Computed values

When CuSb (No. 11) is calculated with DFT (r2SCAN), the enthalpy of formation is 0.07 eV per atom. We ran r²SCAN+rVV10 on scandium(III) telluride (Sc2Te3) (No. 10) (spin polarization neglected) and found that its enthalpy of formation is -1.41 eV per atom. When SrB5C2N3 (No. 63) is calculated with DFT (r2SCAN), the enthalpy of formation is -0.89 eV per atom. We ran DFT (r2SCAN) on SrPb2NdGaTi3O12 (P1) and found that its enthalpy of formation is -2.85 eV per atom. When AgCuCdSiTe4 (I-4) is calculated with HSE06+D3, the enthalpy of formation is -0.20 eV per atom. We ran DFT (r2SCAN) on beryllium aluminum oxide (BeAl2O4) (No. 148) and found that its enthalpy of formation is -3.20 eV per atom. Measurements on BeAl2O4 (Pnma) find a formation enthalpy of -2301 kJ/mol (298 K, Kubaschewski's thermochemical tables). When CuMgSi3N5 (No. 9) is calculated with r²SCAN+rVV10, the enthalpy of formation is -1.05 eV per atom. When RbBa2Sr2Ca2H5S4 (No. 68) is calculated with DFT (r2SCAN), the enthalpy of formation is -1.48 eV per atom. We ran DFT (r2SCAN) on FeCo4As4 (No. 87) and found that its enthalpy of formation is -0.10 eV per atom. We ran DFT (r2SCAN) on Ba2NbVRe2O14 (No. 146) and found that its enthalpy of formation is -2.48 eV per atom. We ran r²SCAN+rVV10 on SrLu2HfS6 (No. 12) and found that its enthalpy of formation is -2.18 eV per atom. We ran r²SCAN+rVV10 on NdHSe (No. 129) and found that its enthalpy of formation is -1.61 eV per atom.